formula & space group & case & lab value & functional & remark & result \\
\hline
rhombohedral Cd1 Sm2 Y1 Zn4 & R$\bar{3}$m & -3% uniaxial strain along [0001] & - & PET-OMat-S (machine-learned potential) & - & average volume per atom 22.1 Å3/atom \\
trigonal C1 Hf3 N2 & P$\bar{3}$m1 & +1% uniaxial strain along [0001] & - & PET-OMat-S (machine-learned potential) & - & E$_{strain}$ 1.255 meV/atom; uniaxial stress (tension positive) 3.386 GPa \\
Ga7PAs6 & R3m & -2.4% biaxial strain in the (0001) plane & - & PBE+D3(BJ) & - & directionally averaged hole effective mass (harmonic mean) 0.099 m_0 \\
Cd1 Se2 Sn1 & - & free-standing 2D crystal & - & DFT-PBE & - & directionally averaged hole effective mass (harmonic mean) 0.692 m_0 \\
Fe1 I4 Mn1 & - & free-standing 2D crystal & - & hybrid DFT (HSE06) & not the ground state & magnetic moment 1.50 Bohr magnetons per atom \\
monoclinic Ge1 Si1 Ti1 & C2/c & - & - & DFT-PBE & - & density of states N(E) averaged over approximately E$_F$ ± 0.2 eV 0.370 states/eV per atom \\
hexagonal B1 N1 & P$\bar{6}$m2 & - & a = 2.504, c = 6.661 Å (α, hexagonal); B1 N1 (cubic (cBN), F-43m): density 3.43 g/cm³ (293 K) & rev-vdW-DF2 & - & lattice parameter a 2.513 angstrom; cell parameter along the c axis 6.497 angstrom; mass per unit volume 2.319 g/cc; average nearest-neighbor distance 1.451 angstrom \\
orthorhombic Ca1 S4 Ti2 & Imma & - & - & PET-OMat-S (machine-learned potential) & - & Hill-averaged shear modulus G$_H$ 30.55 GPa; Hill Young's modulus E$_H$ 80.32 GPa; relative total energy (P2/m phase taken as zero) 180.0 meV/atom; Hill-averaged Poisson ratio 0.315; v$_L$ (polycrystal) 6.225 km/s; polycrystalline shear wave velocity 3.237 km/s \\
trigonal Cu2 O4 Sn1 Zn1 & P$\bar{3}$m1 & - & - & SevenNet-l3i5 (machine-learned potential) & - & elastic stiffness coefficient c$_{44}$ 12.48 GPa; Hill-averaged Poisson ratio 0.403; v$_L$ (polycrystal) 4.958 km/s; polycrystalline shear wave velocity 1.996 km/s; Debye temperature from elastic constants 281.3 K \\
HgSO4 & F-43m & at 2 GPa & HgSO4 (Pmn21) at ambient pressure: volume 12.65 Å³/atom (diffraction) & PET-MAD-S 1.6+D3(BJ) (machine-learned potential) & - & average volume per atom 23.9 Å3/atom \\
rhombohedral In1 N2 Y1 & R$\bar{3}$m & at 1.5 GPa & - & TASK & - & calculated direct band gap 3.108 eV \\
trigonal Al1 As3 Ga1 In1 & P3m1 & - & - & DFT-PBEsol & - & heat of formation -0.28 eV/atom \\
cubic As3 Ga4 Sb1 & P$\bar{4}$3m & -1.5% uniaxial strain along [110] & GaAs0.75Sb0.25 (alloy, F-43m): band gap 1.08 eV (film, 300 K, photoemission) & DFT (LDA) & - & calculated E$_g$ 0.00 eV \\
rhombohedral As1 Ga1 In1 P1 & R3m & +1.5% uniaxial strain along [0001] & - & PET-OMat-S (machine-learned potential) & - & lowest optical phonon frequency at Γ (imaginary shown as negative) 56.31 cm^-1 \\
NbWSe4 & P-6m2 & - & - & rVV10 & - & lattice parameter a 3.427 angstrom; cell parameter along the c axis 13.05 angstrom; mass per unit volume 7.411 g/cc; average nearest-neighbor distance 2.605 angstrom \\
cubic AlP & - & - & - & PBE+D3(BJ) & - & average volume per atom 20.4 Å3/atom \\